First-principles data

* CoIr2Si6 [Immm]: r2SCAN+rVV10 DOS within ~0.4 eV of EF 0.333 states/eV per atom
* LaSe4Y3 [Pm-3m], point defect Zr_La, 1/4 substitution: r2SCAN DOS within ~0.4 eV of EF 0.531 states/eV per atom
* BW2 [I4/mcm], vanadium-on-W substitution, 1/16 substitution: r2SCAN+SOC DOS within ~0.4 eV of EF 0.491 states/eV per atom
* Cu3Mg2Zn [R-3m]: PBE DOS within ~0.4 eV of EF 0.391 states/eV per atom
* In [P63/mmc], point defect Sn_In (site 2 of 2), doped with 25% tin: PBEsol DOS within ~0.4 eV of EF 0.478 states/eV per atom
* LaPd2Sb2 [P4/nmm], Pb substituting for Sb (4-fold site), 25% Pb: PBEsol DOS within ~0.4 eV of EF 0.453 states/eV per atom
* PdPtSi2 [P21/m], point defect V_Si (q = 0) (site 1 of 2), simulation box of 32 atoms: rev-vdW-DF2 DOS within ~0.4 eV of EF 0.245 states/eV per atom
* CoTc3 [Pm-3m]: PBE DOS within ~0.4 eV of EF 1.059 states/eV per atom, Voigt–Reuss–Hill shear modulus 140.9 GPa, Hill-averaged Young's modulus 364.2 GPa, maximum phonon frequency at Γ (simulation cell) 167.0 cm-1, unscreened plasma energy averaged over polarisation directions 7.507 eV, ⟨ρλ⟩ (orientational average) 5.320 10⁻¹⁶ Ω m²
* WCo2Ni2Si7 [R3m], Ga substituting for Si (next to 1 Co, 3 Ni, 3 Si and 3 W), 4.76% Ga: PBE DOS within ~0.4 eV of EF 0.302 states/eV per atom
* TiNiSi4 [R-3m], Pd substituting for Ni, 1 in 4: PBEsol DOS within ~0.4 eV of EF 0.362 states/eV per atom
* Mo2PtS8Ti [P3m1]: PBE+D3(BJ) (remark: doubtful) DOS within ~0.4 eV of EF 0.319 states/eV per atom
* Ni3PbS2Sn [R-3m], point defect Cu_Pb, 1/4 substitution: PBE (remark: doubtful) DOS within ~0.4 eV of EF 0.521 states/eV per atom
* CdMg3Ti2Zr2 [I4mm], point defect Ta_Zr (site 2 of 2), doped with 25% tantalum: PBEsol DOS within ~0.4 eV of EF 0.721 states/eV per atom
* TiFe [Pm-3m]: PW91 DOS within ~0.4 eV of EF 0.391 states/eV per atom
* BCo2 [I4/mcm]: PBEsol DOS within ~0.4 eV of EF 1.061 states/eV per atom, spin polarization around the Fermi energy -50.60 %, largest atomic spin magnetic moment 1.048 μB [experiment: ordered moment 0.764 μB (for Co, saturation magnetization)]
* Ti2HfCN2 [P-3m1], Mo substituting for Ti, 1 in 8: r2SCAN DOS within ~0.4 eV of EF 0.286 states/eV per atom
* CIY, point defect Cl_C in a sheet, doped with 25% chlorine: PBEsol DOS within ~0.4 eV of EF 0.275 states/eV per atom
* Hf5Si3 [P63/mcm], point defect H_i (q = 0), simulation box of 32 atoms: PW91 DOS within ~0.4 eV of EF 0.523 states/eV per atom
* Nb3CN2 [Amm2], V substituting for Nb (next to 6 N), 16.7% V: PBE (remark: doubtful: the average over energy may be far from the value at the Fermi level itself, and can even change the other way) DOS within ~0.4 eV of EF 0.450 states/eV per atom
* Hf2ZrTi2N5 [C2/m]: r2SCAN DOS within ~0.4 eV of EF 0.383 states/eV per atom
* B20 NiSi [P213], As substituting for Si, 1 in 16: r2SCAN (remark: doubtful: the average over energy may be far from the value at the Fermi level itself, and can even change the other way) DOS within ~0.4 eV of EF 0.351 states/eV per atom
* Li3Pb [Fm-3m]: PBEsol DOS within ~0.4 eV of EF 0.332 states/eV per atom
* Ge7Sn [R3m], point defect Bi_Sn, 1/4 substitution: PBE (remark: doubtful) DOS within ~0.4 eV of EF 0.125 states/eV per atom
* β-Ti: LDA DOS within ~0.4 eV of EF 2.282 states/eV per atom